r2SCAN+rVV10 run on Ge7 S8 Sn1 [Cm] finished: enthalpy of formation = -0.4 eV/atom
DFT (PBEsol) run on Al2 Ga3 N6 Sc1 [P31m], biaxially strained by +1% in the (0001) plane, cell otherwise fixed finished: calculated band gap = 2.5 eV
PET-OMat-S (machine-learned potential) run on Ta1 Te4 [P4/mcc] finished: elastic stiffness c44 = 8.71 GPa
DFT-LDA run on zinc-blende GaSb [F-43m] finished: bulk elastic modulus = 56 GPa [measured: bulk modulus 56.3 GPa (zincblende)]
DFT (PBE) run on Hf2 Nb1 O8 Zr1 [Pmm2] finished: unit-cell edge length a = 3.594 Å, lattice parameter b = 3.594 Å, unit-cell edge length c = 10.43 Å, density ρ = 8.253 g/cm³, avg. NN distance rNN = 2.060 Å
SCAN run on Co1 Cu2 Ga1 [Fm-3m] finished: D(E) averaged from about 0.2 eV below to about 0.2 eV above EF = 0.954 states/eV per atom, average electron speed at the Fermi level = 2.763 10⁵ m/s, spin polarisation in the vicinity of the Fermi level = -68.11 %, maximum local spin moment = 1.518 μB
DFT-LDA run on Ga1 In2 O6 Sc1 [R3] finished: conduction-band effective mass = 0.29 m₀
DFT (PBE) run on matlockite-type SrFCl [P4/nmm], -1.2% isotropic strain within the (001) plane finished: calculated Eg (direct) = 5.985 eV
DFT-LDA run on LuMo6S8 [R-3], +2.4% biaxial strain in the (0001) plane, other dimensions held finished: energy relative to the unstrained structure = 11.89 meV/atom, average in-plane stress (σxx + σyy)/2 (tensile > 0) = 4.548 GPa
PET-OMat-S (machine-learned potential) run on Ga3 N4 Sb1 [P-43m] (remark: without LO-TO splitting) finished: ω_max(Γ) = 539 cm-1
r2SCAN meta-GGA run on CaFe2O4-type CaV2O4 finished: net spin moment = 0.0 μ_B/atom
PET-OMAD-S (machine-learned potential) run on Mg2 S1 Se1 [Cm] finished: average volume per atom = 24 Å³/atom
DFT (PBE) run on Cu1 O6 Sn2 Zn1 [R3], pressure: 4 GPa finished: net spin moment = 0.1 μ_B/atom
r2SCAN meta-GGA run on Mo1 O6 Re1 [P4/mmm] finished: enthalpy of formation = -1.9 eV/atom
DFT-LDA run on Ba4 Ca1 O15 Zr5 [Cmmm] finished: calculated band gap = 3.0 eV
DFT (PBE) run on C5 Ge1 Si4 [I-4], -1% uniaxial strain parallel to [110] finished: harmonic mean of the directional hole effective masses = 0.495 m₀
DFT (PBEsol) run on Ta3NbN4O4 [Cm], +3% biaxial strain in the (001) plane finished: calculated band gap = 2.0 eV
DFT (PBEsol) run on Mn2 S1 Se1 [P3m1], +0.8% isotropic strain within the (10-10) plane (remark: not the ground state) finished: calculated band gap = 0.0 eV
DFT-LDA run on N4 Nb2 Ta1 V1 [R-3m] (remark: doubtful: it includes the strain energy of another functional's geometry) finished: enthalpy of formation = -1.6 eV/atom
PET-OMat-S (machine-learned potential) run on wurtzite MgO [P63mc] (remark: without LO-TO splitting) finished: ω_max(Γ) = 516 cm-1 [measured: MgO (rocksalt, Fm-3m): highest zone-centre phonon 396 cm⁻¹ (single crystal, 300 K, infrared spectroscopic ellipsometry)]
HSE06@PBE run on S3 Se1 W2, 2D sheet finished: electron affinity = 3.5 eV
DFT (PBE) run on Ga1 In1 N2 [P-4m2], -1% isotropic strain within the (001) plane finished: calculated band gap = 0.2 eV [measured: In0.5Ga0.5N (alloy, wurtzite, P63mc): band gap 1.75 eV (film, 295 K, optical absorption)]
DFT-LDA run on Cr1 Na1 O2 [C2/m] finished: Debye temperature from elastic constants = 678.0 K
DFT (PBEsol) run on Ge2 Sb1 Sc1 Te5 [P3m1], +2% uniaxial strain parallel to [1-100] finished: conduction-band effective mass = 0.16 m₀